Crystal & Space group & System & Method & Result & measured \\
\hline
ZnO & F$\bar{4}$3m & - & GGA-PBEsol & shear modulus (VRH average) 38.79 GPa; Young's modulus E in the Hill approximation 107.0 GPa; elastic constant C$_{11}$ 171.9 GPa; elastic constant C$_{12}$ 134.4 GPa; elastic constant C$_{44}$ 62.79 GPa & ZnO (wurtzite, P63mc): shear modulus 46 GPa (Voigt average from measured single-crystal stiffnesses), Young's modulus 124 GPa (Voigt average from measured single-crystal stiffnesses) \\
MgCoO2 & R-3m & - & GGA-PBEsol & density ρ 5.216 g/cm³; average distance from each atom to its closest neighbor 2.083 Å; a-axis length 2.941 Å; cell length c 14.70 Å; ⟨d⟩ from the Co site to its 6 NNs 2.115 Å & - \\
HfCo2PdSi4 & Pm & -2.25% biaxial strain in the (010) plane & r²SCAN & mean atomic volume 13 Å^3/atom & - \\
Fe$_{3}$CoPt$_{4}$ & C2/m & uniaxial strain ∥ [001]: +1%, transverse dimensions constant & GGA-PBEsol & mean density of states in a window of roughly ±0.2 eV centred on E$_{F}$ 0.655 states/eV per atom; spin polarisation near the Fermi level -41.06 %; maximum local spin moment 3.072 μ_B & - \\
InVO$_{4}$ & Cmmm & - & DFT-LDA & mean atomic volume 11 Å^3/atom & InVO4 (Cmcm): volume 13.53 Å³/atom (diffraction) \\
BaCaTi$_{2}$O$_{6}$ & P4/mmm & - & HSEsol & calculated energy band gap 3.3 eV & - \\
alpha-MoB2 & P6/mmm & - & r²SCAN & elastic constant C$_{13}$ 237.2 GPa; elastic constant C$_{33}$ 393.4 GPa; elastic constant C$_{44}$ 156.1 GPa; VRH Poisson's ratio 0.271; aggregate compressional wave velocity V$_{P}$ 8.516 km/s; v$_{t}$ (polycrystal) 4.771 km/s & - \\
ordered NbSe$_{0.5}$S$_{0.5}$ & P$\bar{6}$m2 & - & MACE-MPA-0 (machine-learned potential) & mean atomic volume 17 Å^3/atom & - \\